GaS, 2D slab, uniaxially strained in-plane by +1%, normal to a shortest lattice vector, remaining dimensions unchanged
functional: DFT (PBE)
mean distance to the nearest neighbour: 2.375 Å
height between the outermost atoms: 4.653 Å
shortest distance from Ga to its first shell of neighbours: 2.375 Å
longest distance from Ga to its first shell of neighbours: 2.480 Å

monoclinic AlF5Ni (C2/m), (001)-plane biaxial strain: +1.6%
functional: DFT (PBEsol)
longest distance from Al to its first shell of neighbours: 1.864 Å
strain normal to the (001) plane: -0.317 %

tetragonal Ru2TaTi (P4/mmm)
functional: DFT (PBEsol)
density of states within about 0.2 eV of the Fermi level: 0.774 states/eV per atom
mean Fermi velocity: 3.149 10⁵ m/s
shear modulus (Hill average): 79.07 GPa
Young's modulus (Hill average): 214.8 GPa
elastic constant C11: 354.1 GPa
elastic constant C12: 168.5 GPa

In3GaSe3S (P3m1), +1% biaxial strain in the (0001) plane
functional: DFT-LDA
remark: doubtful: the gap is so narrow that the bands may be inverted
hole mass (harmonic mean over directions): 0.084 m_e

Ba2PrSbO6 (Fm-3m), +2.4% biaxial strain in the (110) plane
functional: DFT (PBEsol)
net moment: 0.20 μB per atom

trigonal CrN3NbTi (P3m1)
functional: PET-OMat-S (machine-learned potential)
lowest optical phonon at the zone centre (negative if imaginary): 116.3 cm⁻¹

orthorhombic CMg2Na2S (Pmm2)
functional: DFT (PBEsol)
density: 1.867 g/cm³
mean distance to the nearest neighbour: 2.427 Å
lattice constant a: 3.999 Å
lattice constant b: 4.562 Å
lattice constant c: 6.761 Å
mean distance from the S site to its 3 nearest neighbours: 2.480 Å

trigonal AlBN2 (P3m1)
functional: PBEsol+D3(BJ)
calculated smallest direct gap: 5.108 eV

tetragonal IrO2 (P4_2/mnm)
functional: vdW-DF-cx
volume: 10.6 Å³ per atom
measured: volume 10.68 Å³/atom (diffraction)

tetragonal PbTiO3 (P4mm), -0.75% uniaxial strain along [110]
functional: DFT (PBE)
remark: without LO-TO splitting
top optical phonon: 750 cm⁻¹
measured: unstrained PbTiO3 (tetragonal, P4mm): highest zone-centre phonon 794 cm⁻¹ (single crystal, A1(LO3) mode, Raman)

monoclinic Ge2O8TiZr (P2), biaxially strained by +1.5% in the (001) plane, cell otherwise fixed
functional: r2SCAN meta-GGA
remark: doubtful
hole mass (harmonic mean over directions): 3.035 m_e

trigonal MoReS9W (P3m1)
functional: DFT (PBE)
remark: without LO-TO splitting
top optical phonon: 487 cm⁻¹